First-principles data

Calculations on the (11-20) face of Sn2CGe [P3m1] (5.9 Å film) with SevenNet-l3i5 (machine-learned potential) yield a surface energy of 0.08 J m⁻².
With LDA (VWN), we obtain for the neutral hydrogen interstitial in palladium [Fm-3m] (27-atom cell) (remark: doubtful) an electronic DOS in a window of about ±0.4 eV centered on the Fermi energy of 1.486 states/eV per atom.
With PBE+D3(BJ), we obtain for a 2D slab of Sb4S3SeTe2 [Pm] (3 layers) (remark: doubtful) an energy of cleavage of 0.39 J m⁻².
Calculations on a sheet of ZrS3 with r2SCAN (remark: doubtful) yield a reciprocal of the direction-averaged inverse hole effective mass of 0.634 m_e.
Calculations on the (10-10) face of hexagonal zinc telluride [P63mc] (11.1 Å film) with PBEsol yield a valence band maximum below the vacuum level of 5.17 eV. Measurements on ZnTe (phase not stated) find an ionisation energy of 5.76 eV (photothreshold).
Calculations on the (010) face of GaAl2P2As [Imm2] (9.8 Å film) with r2SCAN yield a surface energy of 0.94 J m⁻².
Calculations on the neutral indium vacancy in Y3ScIn2N6 [Pmmm] (24-atom cell, from the pure elements) with r2SCAN yield a defect formation energy of 4.19 eV.
With LDA, we obtain for a sheet of Bi2InSbS2Te4 [Pm] (2 layers) a conduction-band effective mass of 0.13 m_e.
Calculations on the (11-20) face of CuAgInSn [P3m1] (8.5 Å film) with PBEsol yield an electronic DOS in a window of about ±0.2 eV centered on the Fermi energy of 0.339 states/eV per atom.
Calculations on the (10-10) face of wurtzite cadmium(II) selenide (14.8 Å film) with rVV10 yield a valence band maximum below the vacuum level of 5.64 eV. Experiment gives CdSe (P63mc) an ionisation energy of 6.65 eV.
With r2SCAN+rVV10, we obtain for the (11-20) face of PbSnSTe [R3m] (8.6 Å film) a CBM depth below vacuum of 3.63 eV.
Calculations on an indium atom occupying a copper lattice site (7-fold site) in Cu3Se2 [Cm] (1 in 18) with PBEsol yield a length of lattice vector a of 8.882 angstrom, a lattice parameter b of 8.914 angstrom, a c-axis lattice parameter of 4.389 angstrom, a mean distance between the dopant and its 7 nearest neighbours of 2.682 angstrom and a relative change in volume per atom of 2.983 %.
With rev-vdW-DF2, we obtain for ZrTa4C5 [R-3m] an electronic DOS in a window of about ±0.4 eV centered on the Fermi energy of 0.276 states/eV per atom.
With PBEsol, we obtain for YSc3O6 [R3] a calculated max. energy gap near EF of 4.245 eV and a calculated electronic gap between occupied and empty levels of 4.245 eV.
Calculations on a neutral Nb-on-Zr antisite (next to 6 N) in Zr2Nb3CN4 [Cm] (30-atom cell, from the pure elements) with SevenNet-0 (machine-learned potential) yield a defect formation energy of 1.74 eV.
With SCAN, we obtain for zirconium(III) nitride [Immm] a calculated Eg of 0.00 eV. In experiments on ZrN (Fm-3m), the band gap is 0 eV (a metal, no gap).
Calculations on the (100) surface of CdZn4Te5 [I-4m2] (6.6 Å film) with PBEsol yield a calculated Eg of 1.54 eV.
Calculations on the neutral tin self-interstitial in ordered Ge0.75Sn0.25 [P-4m2] (32-atom cell) with r2SCAN (remark: doubtful: a label or description may not fit the structure that was computed) yield an electronic DOS in a window of about ±0.4 eV centered on the Fermi energy of 0.078 states/eV per atom.
With PBE, we obtain for a neutral tin-on-bismuth antisite defect in a sheet of SnBiSbTe4 (28-atom cell) (remark: doubtful) a workfunction of 5.03 eV.
Calculations on the (10-10) face of indium metal [P63/mmc] (11.6 Å film) with PBE yield an electronic DOS in a window of about ±0.2 eV centered on the Fermi energy of 0.454 states/eV per atom.
Calculations on the (001) face of diamond cubic elemental silicon [Fd-3m] (8.2 Å film, hydrogen-capped) with r2SCAN yield a valence band maximum below the vacuum level of 5.32 eV.
Calculations on a sheet of ZrS2 (under -0.75% of biaxial strain in its plane) with LDA yield a valence band maximum below the vacuum level of 6.48 eV.
With PBEsol, we obtain for Heusler CrFe2Al (remark: doubtful) an electronic DOS in a window of about ±0.4 eV centered on the Fermi energy of 0.946 states/eV per atom and a spin polarisation near the Fermi level of 61.23 %.
Calculations on ordered W0.5Mo0.5Si2 [P21/m] with PBEsol yield an electronic DOS in a window of about ±0.4 eV centered on the Fermi energy of 0.123 states/eV per atom.
With PBE, we obtain for Mg3Ag13 [P4mm] (remark: doubtful) an electronic DOS in a window of about ±0.4 eV centered on the Fermi energy of 0.232 states/eV per atom.
Calculations on Te11Se [C2] with PBEsol yield a length of lattice vector a of 14.78 angstrom, a lattice parameter b of 8.555 angstrom, a c-axis lattice parameter of 5.902 angstrom, a volumetric mass density of 6.600 g/cm³, an average nearest-neighbor distance of 2.838 angstrom and a lattice parameter β (conventional cell) of 90.17 degrees.
With r2SCAN, we obtain for the (100) surface of ThSb2 [P4/nmm] (8.7 Å film) a workfunction of 4.92 eV.
With optB88-vdW, we obtain for half-Heusler ScPdSb [F-43m] a calculated max. energy gap near EF of 0.288 eV and a calculated electronic gap between occupied and empty levels of 0.288 eV. Experiment gives ScPdSb (F-43m) a band gap of 0.23 eV.
Calculations on the (11-20) surface of GaAl4As4Sb [R3m] (4.1 Å film) with PBE (remark: doubtful: it includes the strain energy of another functional's geometry) yield a surface energy of 0.50 J m⁻².
Calculations on 2H-aluminium nitride with HSE06 yield a calculated Eg of 5.64 eV. Experiment gives it a band gap of 6.2 eV (adamantine, 300 K).
Calculations on an aluminum atom occupying a lead lattice site (next to 2 S and 4 Se) in ordered PbS0.5Se0.5 [C2/m] (25% Al) with r2SCAN yield a length of lattice vector a of 13.31 angstrom, a lattice parameter b of 4.035 angstrom, a c-axis lattice parameter of 7.680 angstrom, a mean distance between the dopant and its 6 nearest neighbours of 2.585 angstrom and a relative change in volume per atom of -9.295 %.
Calculations on SnSb2Te4 [R-3m] with LDA yield a volume per atom of 30.8 A^3/atom. In the lab, SnSb2Te4 (R-3m) shows a volume of 31.94 Å³/atom (diffraction).